Crystal & Symmetry & Case & Theory & Result & observed \\
\hline
ZrCl4 & P2/c & - & r2SCAN+D3(BJ) & a-axis length 6.312 Å; lattice parameter b 7.351 Å; c-axis lattice parameter 6.220 Å; mass density 2.837 g/cm^3; mean distance to the closest neighbouring atom 2.393 Å; angle between the a and c axes of the conventional cell 109.1 deg & a = 6.361, b = 7.407, c = 6.256 Å (X-ray diffraction, on the paper's own axes), density = 2.8 g/cm³ (monoclinic) \\
Sr$_{3}$NiRhO$_{6}$ & R-3c & - & PBE+U & a-axis length 9.674 Å; c-axis lattice parameter 11.17 Å & a = 9.595, c = 11.062 Å (K4CdCl6 type) \\
NiAs-type MoN & P63/mmc & +4.5% biaxial strain in the (0001) plane & GGA-PBE & a-axis length 2.987 Å; c-axis lattice parameter 5.554 Å; mass density 8.510 g/cm^3; mean distance to the closest neighbouring atom 2.214 Å; shortest center-to-vertex distance in the Mo coordination polyhedron 2.214 Å; maximum first-shell Mo–neighbour separation r$_{max}$ 2.214 Å & unstrained MoN (hexagonal): density = 9.2 g/cm³ (298 K) \\
ordered In$_{0.5}$Al$_{0.5}$N & P3m1 & - & GGA-PBE & a-axis length 3.344 Å; c-axis lattice parameter 21.92 Å; mass density 5.314 g/cm^3; mean distance to the closest neighbouring atom 1.986 Å; shortest center-to-vertex distance in the Al coordination polyhedron 1.880 Å; maximum first-shell Al–neighbour separation r$_{max}$ 2.007 Å & - \\
RuPd$_{2}$NiSi$_{4}$ & Pm & +1.2% uniaxial strain along [100] & GGA-PBEsol & a-axis length 5.665 Å; lattice parameter b 3.100 Å; c-axis lattice parameter 6.161 Å; mass density 7.442 g/cm^3; mean distance to the closest neighbouring atom 2.371 Å; shortest center-to-vertex distance in the Ni coordination polyhedron 2.322 Å & - \\
GaAl3O6 & R3 & - & GGA-PBE & a-axis length 4.872 Å; c-axis lattice parameter 13.24 Å; mass density 4.513 g/cm^3; mean distance to the closest neighbouring atom 1.887 Å; shortest center-to-vertex distance in the Al coordination polyhedron 1.880 Å; maximum first-shell Al–neighbour separation r$_{max}$ 2.005 Å & - \\
Sm$_{2}$Pt$_{6}$Ni$_{2}$P & Amm2 & - & GGA-PBE & a-axis length 4.064 Å; lattice parameter b 17.38 Å; c-axis lattice parameter 5.383 Å & - \\
GeSiCSn & P3m1 & - & GGA-PBE & a-axis length 3.766 Å; c-axis lattice parameter 12.40 Å; mass density 5.046 g/cm^3; mean distance to the closest neighbouring atom 2.196 Å & - \\
K$_{2}$Ti$_{7}$V$_{2}$O$_{19}$ & C2/m & - & PBE+U & a-axis length 12.65 Å; lattice parameter b 3.836 Å; c-axis lattice parameter 15.73 Å; angle between the a and c axes of the conventional cell 104.4 deg & - \\
SnWS$_{4}$ & P-6m2 & - & rev-vdW-DF2 & a-axis length 3.386 Å; c-axis lattice parameter 12.19 Å; mass density 5.910 g/cm^3; mean distance to the closest neighbouring atom 2.515 Å & - \\
RuAl$_{7}$ & C2/m & at 3 GPa & GGA-PBEsol & a-axis length 9.451 Å; lattice parameter b 5.482 Å; c-axis lattice parameter 4.814 Å; mass density 4.089 g/cm^3; mean distance to the closest neighbouring atom 2.684 Å; mean distance between the ruthenium site and the 12 closest atoms 2.730 Å & - \\
ordered Sn$_{0.1}$Ge$_{0.9}$ & Imm2 & -2% biaxial strain in the (100) plane & r2SCAN meta-GGA & a-axis length 4.116 Å; lattice parameter b 19.98 Å; c-axis lattice parameter 5.648 Å; mass density 5.521 g/cm^3; mean distance to the closest neighbouring atom 2.439 Å; shortest center-to-vertex distance in the Sn coordination polyhedron 2.575 Å & - \\
LiBiO$_{3}$ & R-3c & - & GGA-PBE & a-axis length 5.457 Å; c-axis lattice parameter 14.46 Å; mass density 7.052 g/cm^3; mean distance to the closest neighbouring atom 1.969 Å & - \\
SbVTe$_{4}$ & Pmn2$_{1}$ & - & PBE+D3(BJ) & a-axis length 3.606 Å; lattice parameter b 6.430 Å; c-axis lattice parameter 13.51 Å; mass density 7.241 g/cm^3; mean distance to the closest neighbouring atom 2.773 Å; shortest center-to-vertex distance in the Te coordination polyhedron 2.696 Å & - \\
HfZr$_{2}$Nb$_{2}$N$_{5}$ & Cm & - & GGA-PBEsol & a-axis length 10.49 Å; lattice parameter b 3.156 Å; c-axis lattice parameter 7.793 Å; mass density 9.141 g/cm^3; mean distance to the closest neighbouring atom 2.191 Å; angle between the a and c axes of the conventional cell 119.7 deg & - \\
Tm$_{2}$CoPbGe & C2/m & - & GGA-PBE & a-axis length 10.58 Å; lattice parameter b 4.215 Å; c-axis lattice parameter 10.55 Å; angle between the a and c axes of the conventional cell 114.4 deg & - \\
GeSi2O6 & C222 & +3% uniaxial strain along [010] & GGA-PBEsol & a-axis length 5.127 Å; lattice parameter b 9.316 Å; c-axis lattice parameter 5.573 Å; mass density 2.805 g/cm^3; mean distance to the closest neighbouring atom 1.632 Å; shortest center-to-vertex distance in the Ge coordination polyhedron 1.737 Å & - \\
In2AlGaO6 & R3 & - & GGA-PBEsol & a-axis length 5.209 Å; c-axis lattice parameter 13.59 Å; mass density 6.587 g/cm^3; mean distance to the closest neighbouring atom 1.958 Å; shortest center-to-vertex distance in the Ga coordination polyhedron 1.947 Å; maximum first-shell Ga–neighbour separation r$_{max}$ 2.094 Å & - \\
Hf$_{2}$N$_{2}$S & P6$_{3}$/mmc & - & GGA-PBE & a-axis length 3.604 Å; c-axis lattice parameter 12.82 Å; mass density 9.602 g/cm^3; mean distance to the closest neighbouring atom 2.264 Å & - \\
Mg$_{2}$WB$_{6}$ & P6/mmm & -1% biaxial strain in the (0001) plane & GGA-PBEsol & a-axis length 2.982 Å; c-axis lattice parameter 10.51 Å; mass density 6.104 g/cm^3; mean distance to the closest neighbouring atom 1.955 Å; shortest center-to-vertex distance in the Mg coordination polyhedron 2.431 Å; maximum first-shell Mg–neighbour separation r$_{max}$ 2.529 Å & - \\
WTiSSe$_{3}$ & P3m1 & +3% biaxial strain in the (0001) plane & PBE+D3(BJ) & a-axis length 3.413 Å; c-axis lattice parameter 12.30 Å; mass density 6.699 g/cm^3; mean distance to the closest neighbouring atom 2.524 Å; shortest center-to-vertex distance in the W coordination polyhedron 2.456 Å; maximum first-shell W–neighbour separation r$_{max}$ 2.575 Å & - \\
Ba$_{6}$In$_{5}$N & R-3c & - & GGA-PBE & a-axis length 8.280 Å; c-axis lattice parameter 44.67 Å; mass density 5.305 g/cm^3; mean distance to the closest neighbouring atom 2.922 Å; shortest center-to-vertex distance in the N coordination polyhedron 2.789 Å; maximum first-shell N–neighbour separation r$_{max}$ 2.789 Å & a = 8.234, c = 44.12 Å (293 K, diffraction) \\
CsCdBr3 & P63/mmc & -0.5% uniaxial strain along [0001] & GGA-PBEsol & a-axis length 7.625 Å; c-axis lattice parameter 6.671 Å; mass density 4.795 g/cm^3; mean distance to the closest neighbouring atom 2.977 Å; shortest center-to-vertex distance in the Cd coordination polyhedron 2.768 Å; maximum first-shell Cd–neighbour separation r$_{max}$ 2.768 Å & unstrained CsCdBr3 (hexagonal, P63/mmc): a = 7.681, c = 6.726 Å, density = 4.77 g/cm³ \\
Cs2InBiBrCl5 & I4mm & - & GGA-PBE & a-axis length 8.118 Å; c-axis lattice parameter 11.83 Å; mass density 3.608 g/cm^3; mean distance to the closest neighbouring atom 2.986 Å; shortest center-to-vertex distance in the Bi coordination polyhedron 2.734 Å; maximum first-shell Bi–neighbour separation r$_{max}$ 2.895 Å & - \\
V$_{2}$GeO$_{4}$F$_{2}$ & Pnma & - & r2SCAN meta-GGA & a-axis length 9.423 Å; lattice parameter b 8.706 Å; c-axis lattice parameter 4.952 Å; mass density 4.521 g/cm^3; mean distance to the closest neighbouring atom 1.842 Å & a = 9.336, b = 8.898, c = 4.912 Å (diffraction, on the paper's own axes) \\
TlGaSeTe & Fmmm & +0.8% uniaxial strain along [100] & GGA-PBEsol & a-axis length 6.651 Å; lattice parameter b 11.36 Å; c-axis lattice parameter 11.69 Å; mass density 7.228 g/cm^3; mean distance to the closest neighbouring atom 2.724 Å; shortest center-to-vertex distance in the Se coordination polyhedron 2.459 Å & - \\
ordered Ge$_{0.5}$Si$_{2}$Sn$_{0.5}$C$_{2}$ & Imm2 & -1.5% biaxial strain in the (001) plane & GGA-PBEsol & a-axis length 3.222 Å; lattice parameter b 3.224 Å; c-axis lattice parameter 24.62 Å; mass density 4.566 g/cm^3; mean distance to the closest neighbouring atom 1.967 Å; shortest center-to-vertex distance in the Sn coordination polyhedron 2.127 Å & - \\
epsilon-Hf$_{3}$N$_{2}$ & - & - & r2SCAN meta-GGA & a-axis length 3.209 Å; c-axis lattice parameter 23.31 Å; mass density 13.50 g/cm^3; mean distance to the closest neighbouring atom 2.268 Å; shortest center-to-vertex distance in the N coordination polyhedron 2.248 Å; maximum first-shell N–neighbour separation r$_{max}$ 2.299 Å & a = 3.206, c = 23.26 Å (ε, X-ray powder diffraction) \\
AgFeGa4Se8 & C2 & - & GGA-PBE & a-axis length 12.98 Å; lattice parameter b 5.485 Å; c-axis lattice parameter 10.92 Å; mass density 5.053 g/cm^3; mean distance to the closest neighbouring atom 2.436 Å; angle between the a and c axes of the conventional cell 114.7 deg & - \\
LiCaP & P-62m & - & r2SCAN meta-GGA & a-axis length 6.984 Å; c-axis lattice parameter 4.139 Å; mass density 2.222 g/cm^3; mean distance to the closest neighbouring atom 2.763 Å & - \\
ordered In$_{0.75}$Ga$_{0.25}$N & P3m1 & +1.5% biaxial strain in the (0001) plane & GGA-PBEsol & a-axis length 3.500 Å; c-axis lattice parameter 11.12 Å; mass density 6.619 g/cm^3; mean distance to the closest neighbouring atom 2.085 Å; shortest center-to-vertex distance in the Ga coordination polyhedron 1.932 Å; maximum first-shell Ga–neighbour separation r$_{max}$ 2.090 Å & - \\
ilmenite CdTiO$_{3}$ & - & - & GGA-PBEsol & a-axis length 5.242 Å; c-axis lattice parameter 14.85 Å; mass density 5.874 g/cm^3; mean distance to the closest neighbouring atom 1.950 Å & a = 5.248, c = 14.906 Å (ilmenite, low-temperature form), density = 5.8 g/cm³ (ilmenite) \\